Computed values

According to r2SCAN meta-GGA, cubic perovskite ScRh$_3$B has a mass density of 8.84 g/cm³, a ΔE vs. competing phases of -30 meV per atom, a cohesive energy of 6.11 eV/atom and an electronic density of states at the Fermi level N(E$_F$) of 0.68 per eV per atom.
At the r2SCAN meta-GGA level, Y3C2 in P-3m1 shows a current spin polarisation (positive for majority spin) of 0.00 %, an ω$_p$,min over all directions of 1.05 eV, a ħω_p (largest principal component) of 2.53 eV, a ρ$_{0λ}$ of 32.6 10⁻¹⁶ Ω m², a best-axis resistivity scaling figure of merit ρ$_0$ × λ of 23.7 10⁻¹⁶ Ω m² and a ρ$_{0λ}$ along the worst transport axis of 129.1 10⁻¹⁶ Ω m².
At the r2SCAN+rVV10 level, NaAlF4 in Cmcm shows a V/N of 11.6 Å³ per atom. Experimentally, it has a volume of 11.86 Å³/atom (293 K, diffraction).
According to r2SCAN meta-GGA, Sm$_2$Pd$_3$Si$_5$ in Ibam has an intraband plasma energy at the r2SCAN level of 3.51 eV, a r2SCAN resistivity of a square wire of width 8 nm at 300 K of 36.6 micro-ohm cm, a phonon-limited resistivity at 77 K from the Ziman formula (r2SCAN) of 3.95 micro-ohm cm, an electron transport lifetime τ$_{tr}$ at 300 K (Drude model, r2SCAN) of 14.0 fs, a temperature coefficient of resistivity (TCR) due to electron-phonon scattering at 300 K, calculated with r2SCAN of 0.380 % per K and a ρ$_{max}$/ρ$_{min}$ over crystal directions in r2SCAN of 2.30.
According to r2SCAN meta-GGA, Ca$_3$Al in P6$_3$/m has a mass density of 1.82 g/cm³, a ΔE vs. competing phases of 21 meV per atom, a cohesive energy of 2.61 eV/atom and an electronic density of states at the Fermi level N(E$_F$) of 0.59 per eV per atom. Experimentally, Ca3Al (amorphous) has a density of 1.8 g/cm³.
At the r2SCAN+rVV10 level, Mg$_2$HgTe$_3$ in Cc shows a static relative permittivity of 10.6.
At the r2SCAN's bands fitted to HSE06's (with spin-orbit coupling) level, antiperovskite Mg3AsN in Pm-3m shows a band gap used in the calculation (HSE06 with spin-orbit coupling) of 2.24 eV.
At the BSE on r2SCAN level, Rb$_2$TeO$_3$ in C2/m shows an oxygen K-edge XANES linear dichroic signal of 3.36 Mb and a BSE core-exciton binding energy of the first O K-edge peak of 2.7 eV.
According to HSE06, with r2SCAN's spin-orbit correction, Ba4Hf3O10 in I4/mmm has a theoretical photodiode E$_g$ of 5.15 eV.
At the r2SCAN meta-GGA level, the (112) surface of gamma-ZrH in P42/mmc shows an E$_{surf}$ of 1.83 J/m^2.
At the HSE06, on the structure from r2SCANh level, CaV$_2$O$_6$ in C2/m shows an ion-clamped dielectric constant from the HSE06 hybrid functional of 3.47.
At the r2SCAN meta-GGA level, Hf$_2$C in P$\bar{3}$m1 shows a G of 65 GPa and a Young's modulus of 171 GPa.
At the r2SCAN, quasi-harmonic to first order level, FeB-type HfSi shows a r²SCAN orientation-averaged coefficient of linear thermal expansion at 300 K of 7.5 ppm/°C, a linear thermal expansivity α averaged from 300 K to 1000 K using the r2SCAN meta-GGA of 8.15 ppm/°C, a thermodynamic Gruneisen parameter γ$_{th}$ at T = 300 K from the r2SCAN meta-GGA of 1.61 and a thermal pressure coefficient αK_T at 300 K calculated with r²SCAN of 3.49 MPa/K.
At the r2SCAN meta-GGA level, the (001) face of Mg$_2$WPt$_9$ in P4/mmm shows an E$_{surf}$ of 2.06 J/m^2.
According to r2SCAN meta-GGA, TiNb$_4$Mo$_3$ in Pmmm has a mass density of 8.72 g/cm³, a ΔE vs. competing phases of 21 meV per atom, a cohesive energy of 5.98 eV/atom and an electronic density of states at the Fermi level N(E$_F$) of 0.94 per eV per atom.
According to r2SCAN meta-GGA, Co3P in I-4 has a maximum local magnetic moment of 1.81 Bohr magnetons, a magnetisation μ$_{0M}$ of 1.03 T, a Fermi-level spin polarization magnitude of 51 % and an energy by which FM order is favored over the best competing order of 49 meV per magnetic atom.